1T-TiS2 in P-3m1 by vdW-DF2 → atomic volume 21.4 A^3/atom [experiment: volume 19.14 Å³/atom (diffraction)]
orpiment (As2S3) by PET-OMat (a learned potential that was trained on PBE), at its own relaxed structure and not DFT's → atomic volume 29.9 A^3/atom [experiment: volume 23.38 Å³/atom (diffraction)]
LuMnO3 in No. 185 by r2SCAN0 → elastic constant C33 383 GPa, elastic constant C44 116 GPa, elastic constant C66 63.4 GPa
otavite (CdCO3) in No. 167 by BEEF-vdW → G_iso 32.1 GPa, orientation-averaged Young's modulus 85.3 GPa, orientation-averaged Poisson's ratio 0.331, elastic constant C11 157 GPa, elastic constant C12 75.6 GPa, elastic constant C13 59.8 GPa
rock-salt CsH by HSE06+D3 → G_iso 7.92 GPa, orientation-averaged Young's modulus 19.2 GPa, orientation-averaged Poisson's ratio 0.210, elastic constant C11 30.4 GPa, elastic constant C12 1.4 GPa, elastic constant C13 1.4 GPa
half-Heusler ZrCoSb by revPBE → formation energy per atom -0.73 eV/atom
CsTbCdSe3 in No. 63 by vdW-DF2 → a 4.421 Å, length of lattice vector b 16.355 Å, length of lattice vector c 11.511 Å [experiment: a = 4.261, b = 15.832, c = 11.11 Å (153 K, diffraction, on the paper's own axes)]
C15 NbCo2 by PBEsol → net magnetization 0.00 μB per atom
langasite-type Sr3Ga3TaSi2O14 by r2SCAN+rVV10 → atomic volume 13.0 A^3/atom [experiment: volume 13.15 Å³/atom (diffraction)]
3C-SiC by r2SCANh → calculated E_g 2.28 eV [experiment: band gap 2.4 eV (3C, 300 K)]
D03-ordered Fe3Al by MS2 → G_iso 115 GPa, orientation-averaged Young's modulus 284 GPa, orientation-averaged Poisson's ratio 0.235, elastic constant C11 258 GPa, elastic constant C12 139 GPa, elastic constant C13 139 GPa [experiment: Young's modulus 140 GPa (DO3, listed for Cr-containing Fe3Al (about 5% Cr, minor Mo, Nb, Zr, B)), C11 179 GPa (sound velocities), C12 131 GPa (298 K)]
Bi2Fe4O9 in No. 55, based on the r²SCAN + U crystal structure by r2SCAN with its own U and V → μ_spin(Fe) 4.01 μB [experiment: ordered moment 3.52 μB (single crystal, for Fe, 15 K, single-crystal neutron diffraction)]
dwornikite (NiSO4·H2O) by r2SCAN+U → atomic volume 9.6 A^3/atom [experiment: volume 9.49 Å³/atom (113 K, diffraction)]
sphalerite-type CdTe by BEEF-vdW → bulk modulus B_0 32 GPa [experiment: bulk modulus 42 GPa (cubic ZnS type, mean cation polyhedral modulus, equals crystal's by symmetry)]
OsO4 in No. 15 by vdW-DF2 → a 9.493 Å, length of lattice vector b 4.566 Å, length of lattice vector c 8.704 Å, lattice angle β 116.44 °
alpha-LiAlSi2O6 by PBE → a 9.633 Å, length of lattice vector b 8.473 Å, length of lattice vector c 5.274 Å, lattice angle β 110.70 ° [experiment: a = 9.465, b = 8.393, c = 5.219 Å (single crystal, single-crystal XRD at ambient pressure, on the paper's own axes)]
D022 VAl3 in I4/mmm by HSE06+D3 → a 3.673 Å, length of lattice vector c 8.107 Å [experiment: a = 3.777, c = 8.324 Å (powder X-ray diffraction)]
CaMg2Bi2 in No. 164, r2SCAN+rVV10 optimized structure by B3LYP → calculated min. direct gap 1.60 eV
RbTiO(AsO4) in Pna21 by HSE06 → calculated E_g 5.02 eV
chalcopyrite ZnSnAs2 in I-42d by rev-vdW-DF2 → elastic constant C33 84.1 GPa, elastic constant C44 40.4 GPa, elastic constant C66 40.6 GPa
GaMo4S8 in F-43m by r²SCAN → μ_spin(Mo) 0.18 μB
rock-salt SrO in Fm-3m by BEEF-vdW → bulk modulus B_0 81 GPa [experiment: bulk modulus 91 GPa (powder, high-pressure X-ray diffraction)]
rock-salt LiI by r2SCANh → electronic part of the relative permittivity (ε_el) 3.74 [experiment: electronic permittivity 3.8]
Nb3Br8 in No. 166 by r2SCAN+rVV10, harmonic (remark: with Born charges and ε∞ in PBEsol+U) → NAC-corrected ω_max at Γ 308 cm⁻¹